Formula, Symmetry, Method, Result, lab value
CeRu₂Ge₂, No. 139, AM05, electronic density of states near the Fermi level (within about 0.4 eV) 1.753 states/eV per atom; spin polarization near the Fermi level 34.72 %; maximum spin magnetic moment on a single atom 0.445 μ_B, "ordered moment = 1.98 μB (for Ce, 1.5 K, neutron powder diffraction)"
Sr4SiGeO8, Cmmm, rSCAN, energy relative to the composition-weighted average of Sr₂SiO₄ and Sr₂GeO₄ in their I4/mmm forms -1.589 meV/atom, -